Calculated properties

Compound & Space group & System & Theory & Remark & Result & experimental value \\
\hline
Al2SSeTe & Cm, No. 8 & lattice fixed to that of Ga2SSeTe & DFT (PBEsol) & - & shear modulus (VRH average) 18.28 GPa; Young's modulus E in the Hill approximation 45.39 GPa; VRH Poisson's ratio 0.242; longitudinal wave speed c$_{L}$ in a polycrystal 3.774 km/s; v$_{t}$ (polycrystal) 2.202 km/s & - \\
C4F6 & R-3m & +3% biaxial strain in the (0001) plane & PBEsol+D3(BJ) & - & mean atomic volume 12.7 Å³ per atom & - \\
ZrTiIr$_{4}$Cu$_{2}$ & P4/mmm & (100) plane strained biaxially by -1% & r2SCAN meta-GGA & - & mean atomic volume 14.3 Å³ per atom & - \\
C$_{5}$H$_{11}$NO$_{2}$ & P2$_{1}$/c & - & rVV10 & doubtful & reciprocal of the direction-averaged inverse hole effective mass 4.637 m_0 & - \\
CdHg$_{3}$MgSe$_{5}$ & Imm2 & under 4.5 GPa pressure & DFT (PBEsol) & - & power reflection coefficient at 589 nm 31.04 %; index of refraction at 589 nm 3.320; extinction coefficient at 193 nm 1.757 & - \\
γ-SeO2 & Pmc21 & -1% biaxial strain in the (001) plane & PET-OMat-S+D3(BJ) (machine-learned potential) & - & mean atomic volume 14.5 Å³ per atom & unstrained SeO2 (P42/mbc): volume 14.75 Å³/atom (286 K, diffraction) \\
C14 YOs$_{2}$ & - & - & r²SCAN+rVV10 & - & density of states N(E) averaged over approximately E$_{F}$ ± 0.4 eV 0.871 states/eV per atom & - \\
CdZn$_{3}$SnO$_{6}$ & R3m & - & r2SCAN meta-GGA & - & theoretical band-gap energy 0.26 eV & - \\
C$_{16}$H$_{4}$F$_{6}$P$_{2}$Se$_{2}$ & P$\bar{1}$ & under 6 GPa pressure & optB88-vdW & - & reciprocal of the direction-averaged inverse hole effective mass 1.414 m_0 & - \\
Al$_{5}$Te$_{6}$ & C2/m & - & DFT-LDA & - & mean atomic volume 25.0 Å³ per atom & - \\
Ti$_{3}$MoIr$_{2}$ & P$\bar{3}$m1 & - & MACE-MPA-0 (machine-learned potential) & without LO-TO splitting & highest-frequency Γ mode without LO–TO splitting 259 cm^-1 & - \\
Ca3YNP2 & Immm & - & optPBE-vdW & - & theoretical band-gap energy 0.63 eV & - \\
zinc indate (ZnIn$_{2}$O$_{4}$) & Cmcm & - & r2SCAN meta-GGA & - & strong-absorption onset (α = 10 μm⁻¹) 3.192 eV; power reflection coefficient at 589 nm 15.79 %; index of refraction at 589 nm 2.312; extinction coefficient at 589 nm 0.108; index of refraction at 193 nm 2.278; extinction coefficient at 193 nm 0.822 & - \\
bismuth(III) telluride (Bi$_{2}$Te$_{3}$) & R$\bar{3}$c & - & r2SCAN meta-GGA & - & calculated density 6.913 g/cm3; nearest-neighbor distance averaged over all atoms 3.141 Å; unit-cell edge length a 7.915 Å; lattice constant c 21.27 Å; average Bi-site bond length (6 nearest neighbors) 3.148 Å & Bi2Te3 (R-3m): density 7.5 g/cm³ (solid at its melting point) \\
C$_{12}$H$_{24}$N$_{2}$Se$_{2}$ & P$\bar{1}$ & - & rVV10 & - & mean atomic volume 9.1 Å³ per atom & - \\
ScPt$_{5}$As & P4/mmm & - & HISS & - & theoretical band-gap energy 0.00 eV & - \\
Sr2HfNiO6 & P4/mmm & -0.75% biaxial strain in the (110) plane & r2SCAN meta-GGA & - & unit-cell edge length a 4.011 Å; lattice constant c 7.705 Å; calculated density 6.812 g/cm3; nearest-neighbor distance averaged over all atoms 2.081 Å; minimum first-shell distance around Sr 2.675 Å; maximum first-shell bond length around strontium 2.891 Å & - \\
SrAuGa$_{6}$ & P4/mmm & - & MS-PBEl & - & mean atomic volume 20.2 Å³ per atom & - \\
La6HfSc2 & C2/m & C2/m order with 33% unlike pairs & SevenNet-0 (machine-learned potential) & - & mean atomic volume 32.2 Å³ per atom & - \\
V3MoC4 & Imma & - & HSE06 hybrid DFT & doubtful: it includes the strain energy of another functional's geometry & configurational energy (P4/mmm ordering taken as zero) -5.304 meV/atom & - \\
HfTaVN$_{3}$ & P3m1 & using the HfTaNbN$_{3}$ cell parameters & MS2 & - & density of states N(E) averaged over approximately E$_{F}$ ± 0.2 eV 0.606 states/eV per atom & - \\
YPS & Pnma & - & PET-OMAD-S (machine-learned potential) & - & K$_{0}$ 88 GPa & - \\
MgZn$_{2}$F$_{6}$ & P$\bar{3}$1m & - & CHGNet 0.3.0 (machine-learned potential) & without LO-TO splitting & highest-frequency Γ mode without LO–TO splitting 458 cm^-1 & - \\
Nb2V2Cr6CoNi & P2/m & - & r2SCAN meta-GGA & - & calculated density 7.799 g/cm3; nearest-neighbor distance averaged over all atoms 2.439 Å; unit-cell edge length a 4.886 Å; lattice parameter b 4.649 Å; lattice constant c 6.736 Å; β (conventional cell) 93.52 ° & - \\